Calculated properties

| compound | space group | theory | E_form [eV per atom] | lab value |
|---|---|---|---|---|
| mcbirneyite (copper(II) orthovanadate) | - | r2SCAN+U | -1.64 | - |
| MnFe2N3 | Imm2 | DFT-r2SCAN | -0.25 | - |
| FeGa2Sn | P-1 | DFT-r2SCAN | 0.00 | - |
| CoO | P42/mmc | r2SCAN+U | -1.03 | CoO (Fm-3m): formation enthalpy -237.9 kJ/mol |